TaCo5Zn4 [P4/mmm] / DFT (PBEsol) (remark: doubtful: the cell is unstable against strain in DFT) / G_VRH 72.07 GPa / modulus of elasticity (Hill average) 191.7 GPa / elastic constant C11 230.2 GPa / elastic constant C12 185.6 GPa / elastic constant C13 148.7 GPa / elastic constant C33 267.9 GPa
AsCl5 [C2/m], at 0.5 GPa / PET-OMAD-S+D3(BJ) (machine-learned potential) / average volume per atom 24.0 A^3/atom
β-cristobalite SiO2 [I-42d] / HSE06 hybrid DFT / calculated lowest direct band-gap energy E_dir 7.612 eV; vs lab value: SiO2 (P42/mnm): optical gap = 8.75 eV (single crystal, 290 K, optical absorption threshold)
PbZrS3 [Pm-3m] / DFT-LDA / lowest optical phonon frequency at Γ (imaginary shown as negative) -130.9 cm^-1